When Rb4Te3Se (space group Pm) (-3% biaxial strain in the (001) plane) is calculated with DFT-r2SCAN, the computed E<sub>g</sub> (direct) is 1.080 eV.

When GaHf<sub>2</sub>O<sub>6</sub>Rb (space group P4/mmm) (biaxial ε<sub>∥</sub> = +1.5%, (110) plane) is calculated with DFT-r2SCAN, the computed E<sub>g</sub> (direct) is 2.431 eV.

We ran DFT-HSE06 on wolframite-type MgO<sub>4</sub>W and found that its computed E<sub>g</sub> (direct) is 4.977 eV. Experimentally, it has a band gap of 4.06 eV (wolframite, direct, optical absorption).

We ran HSE06+D3(BJ) on Pt<sub>2</sub>S<sub>2</sub>Se<sub>4</sub>Sn (space group P-3m1) and found that its computed E<sub>g</sub> (direct) is 1.420 eV.

We ran DFT-HSE06 on β-CCuNS (space group R3m) (biaxial ε<sub>∥</sub> = -1%, (10-10) plane) and found that its computed E<sub>g</sub> (direct) is 3.550 eV. When CCuNS (rhombohedral beta-CCuNS, R3m) is measured, the smallest direct gap is 3.84 eV (film, UV-vis absorption).

We ran evGW0@r²SCAN on CSe2 (space group P42/mnm) and found that its computed E<sub>g</sub> (direct) is 4.779 eV.

We ran DD-r²SCANH+SOC on AlLiS<sub>2</sub> (space group R-3m) and found that its computed E<sub>g</sub> (direct) is 4.221 eV.

When C<sub>6</sub>H<sub>14</sub>N<sub>2</sub>Te<sub>10</sub> (space group P-1) (uniaxial strain ε = -1.6% along [100]) is calculated with r²SCAN+D3(BJ), the computed E<sub>g</sub> (direct) is 1.030 eV.